Highest zone-center phonon (calculated without LO-TO splitting), by material and method

hcp Sc (P63/mmc). In the lab it is 230.5 cm⁻¹ (inelastic neutron scattering). Calculations give 232.5 cm⁻¹ with DFT (LDA), 236.2 cm⁻¹ with DFT (r2SCAN), 235.4 cm⁻¹ with DFT-PBEsol, 227.6 cm⁻¹ with DFT-PBE and 226 cm⁻¹ with PET-OMat-S (machine-learned potential).

marcasite-type NaO2. In the lab it is 1161 cm⁻¹ (Raman). Calculations give 1232 cm⁻¹ with DFT (r2SCAN).

claudetite II (As2O3) (P21/c). Measurements give 814 cm⁻¹ (Raman). Calculations give 862 cm⁻¹ with HSE06+D3, 850 cm⁻¹ with DFT (r2SCAN) and 828 cm⁻¹ with r2SCAN+rVV10.

NaClO3 (P213). Experiment gives 984 cm⁻¹ (Raman). Calculations give 943.2 cm⁻¹ with DFT-PBEsol and 992 cm⁻¹ with DFT (r2SCAN).

NaS2 (I-42d). Measurements give 482 cm⁻¹ (powder, Raman). Calculations give 472 cm⁻¹ with DFT (r2SCAN).

λ-MnO2. In the lab it is 640 cm⁻¹ (lambda, delithiated spinel, powder, ex situ Raman mapping). Calculations give 645 cm⁻¹ with r2SCAN+U.

rhombohedral Bi2Te3. Experiment gives 134 cm⁻¹ (single crystal, 298 K, A1g Raman mode, bulk, Raman spectroscopy) and 133 cm⁻¹ (rhombohedral, 300 K, Raman). Calculations give 148 cm⁻¹ with hybrid DFT (HSE06), 137 cm⁻¹ with DFT-PBE, 150 cm⁻¹ with PBE0, 144 cm⁻¹ with DFT (r2SCAN) and 140.9 cm⁻¹ with DFT (LDA).

Co4Ta2O9 (P-3c1). Measurements give 799 cm⁻¹ (polycrystal, 295 K, Raman). Calculations give 798 cm⁻¹ with r2SCAN+U.